First-principles data

Calculations on iron palladium (FePd) [I4₁/amd] ((001)-plane biaxial strain: -0.5%) with OFR2 yield a DOS within ~0.2 eV of E_F of 0.928 states/eV per atom, an average Fermi velocity of 3.063 10⁵ m/s, a near-E_F spin polarization of -71.47 %, a largest atomic spin magnetic moment of 2.986 Bohr magnetons, a strain energy per atom of 0.661 meV/atom and an avg. in-plane stress (+ = tension) of -1.221 GPa. Measurements on unstrained FePd (CuAuI type, P4/mmm) find an ordered moment of 2.85 μB (for Fe). With LDA, we obtain for Ta2WVC2 [Pm] a DOS within ~0.2 eV of E_F of 0.416 states/eV per atom. Calculations on LaCuSn [P63mc] with PBEsol yield a lowest q = 0 optical phonon frequency ν_opt (minus sign if imaginary) of 73.97 cm⁻¹. Calculations on Ag₃LiCs₂Cl₄I₂ [P1] with r2SCAN yield a highest phonon frequency at q = 0 for the cell used in the calculation of 437.3 cm⁻¹ and an E_mix (ref. CsLi₂Cl₂I and CsAg₂Cl₂I, both P21/m) of 5.894 meV/atom. With PBEsol, we obtain for tantalum(V) nitride (Ta₃N₅) [Cmcm] an E_form of -1.15 eV atom⁻¹. Experiment gives it a formation enthalpy of -849.8 kJ/mol (powder, high-temperature oxide melt drop solution calorimetry). Calculations on pyrochlore-type scandium disilicate ((111)-plane biaxial strain: -2%) with r²SCAN+D3(BJ)-ATM (remark: without LO-TO splitting) yield a highest optical phonon frequency at Γ of 937 cm⁻¹. Calculations on ordered Cs₀.₂₅Rb₀.₇₅CN [Fmm2] with PBEsol yield an average high-frequency dielectric constant of 2.138 and a mean long-wavelength refractive index of 1.462. Calculations on PdKO₆Br [P312] with PBEsol yield a unit-cell edge length a of 4.999 angstrom, a c-axis lattice parameter of 6.012 angstrom, a crystallographic density D_x of 4.102 g/cm^3 and a mean NN distance of 1.933 angstrom. Calculations on Ti2GeN [R-3m] with rVV10 yield a mean atomic volume of 13.5 Å3/atom. With HSEsol, we obtain for Ru₅TaSi₄ [P4/mmm] a calculated E_g of 0.00 eV. With r2SCAN, we obtain for MgZn5Se6 [P3m1] a lowest q = 0 optical phonon frequency ν_opt (minus sign if imaginary) of 29.99 cm⁻¹, an average high-frequency dielectric constant of 5.924, a mean long-wavelength refractive index of 2.434 and a double refraction (n_e − n_o) of -0.007. Calculations on In2Ga [C2/m] (on the lattice of In2Sn) with PET-MAD-S 1.6 (machine-learned potential) yield a lowest q = 0 optical phonon frequency ν_opt (minus sign if imaginary) of 16.21 cm⁻¹. Calculations on L10 CuAu [P4/mmm] (-2.4% uniaxial strain parallel to [001]) with HSE06 (remark: doubtful: the k-mesh, or the interpolation on it, may be too coarse) yield a strain energy per atom of 2.602 meV/atom and a stress along the uniaxial loading direction (positive for tension) of -1.439 GPa. Calculations on V2PdC [R3m] with MS2 (remark: doubtful: it includes the strain energy of another functional's geometry) yield an E_form of -0.42 eV atom⁻¹. Calculations on Al₃P₂As [Imm2] (P = 1 GPa) with r2SCAN yield a lowest q = 0 optical phonon frequency ν_opt (minus sign if imaginary) of 118.5 cm⁻¹, an average lattice thermal conductivity at 300 K of 53.41 W/(m·K) and a directionally averaged lattice thermal conductivity at 300 K without isotope scattering of 53.41 W/(m·K). Calculations on ZrIn2Si [I4/mmm] with PBEsol yield a mean atomic volume of 19.6 Å3/atom.